Computed values

Task: estimate the DFT (PBEsol) result for TiFeB2 (Amm2).
Answer: formation energy per atom -0.7 eV per atom

Measurements on Al0.5Ga0.5N (alloy, P63mc) find an electron mobility of 33.6 cm²/(V s) (film, doped, 1.4e+18 carriers per cm³, 295 K, Hall mobility, van der Pauw Hall effect). Measurements on Al0.5Ga0.5N (alloy, wurtzite, P63mc) find a hole mobility of 2.7 cm²/(V s) (film, 2.2e+17 carriers per cm³, p-type, Mg-doped, on AlN/sapphire template).
Task: estimate the PBEsol on HSE06 bands + spin-orbit coupling result for CuAu-ordered GaAlN2 (P-4m2) (+1.12% shear strain between [100] and [001]).
Answer: direction-averaged μ_e at 300 K 1091 cm² V⁻¹ s⁻¹ and directionally averaged hole mobility at 300 K 66.27 cm² V⁻¹ s⁻¹

Q: What does PET-MAD-S 1.6 (machine-learned potential) give for La₂ZnAl₃ (R3̄m)?
A: The minimum optical phonon frequency ω_min at the Γ point (imaginary modes negative) is 86.36 1/cm.

Task: estimate the hybrid DFT (HSE06) result for TiPd₃Si₈ (Pm3̄m).
Answer: minimum optical phonon frequency ω_min at the Γ point (imaginary modes negative) -128.3 1/cm

Q: What does DFT (r2SCAN) give for Cd₄Co (I4/m) (+1.5% biaxial strain in the (001) plane) (remark: doubtful: this method may have relaxed the cell to another structure than the given one; without LO-TO splitting)?
A: The ω_max(Γ) is 219 1/cm.

Q: What does DFT (r2SCAN) give for Ag₄Ta₂AsPO₁₂ (P1) (remark: doubtful: two programs disagree under PBEsol)?
A: The mean bond length at the As site for 4-fold coordination is 1.683 Å.

Q: What does DFT (PBEsol) give for BaCu₂O₂ (I4₁/amd) (at 3 GPa)?
A: The minimum optical phonon frequency ω_min at the Γ point (imaginary modes negative) is 38.17 1/cm, the average κ_L at 300 K is 2.434 W/m·K, the κ_lat ⊥ c at 300 K is 2.684 W/m·K, the lattice thermal conductivity κ_L along c at 300 K is 1.932 W/m·K and the directionally averaged lattice thermal conductivity at 300 K without isotope scattering is 2.441 W/m·K.

Q: What does DFT (r2SCAN) give for Li₂MgSnSe₃S (P1)?
A: The calculated VBM–CBM gap is 2.4 eV.